Task: estimate the GFN1-xTB (tight binding) result for InP [R-3m].
Answer: cell volume per atom 27.7 A^3/atom
As measured, InP (F-43m) has a volume of 25.27 Å³/atom (diffraction).

Task: estimate the GFN1-xTB (tight binding) result for AlB5N6 [Amm2] (remark: doubtful: it relaxed to a cell whose proportions differ from the given one's by over 8%).
Answer: hole effective mass m_h* harmonically averaged over directions 1.802 mₑ

Task: estimate the DFT-PBE result for Mg2Cu3O5 [R3m].
Answer: density of states within about 0.2 eV of the Fermi energy 0.742 states/eV per atom

Task: estimate the DFT-PBE result for ScAlN2 [P4/mmm] (remark: doubtful).
Answer: total (electronic + ionic) dielectric constant 95.9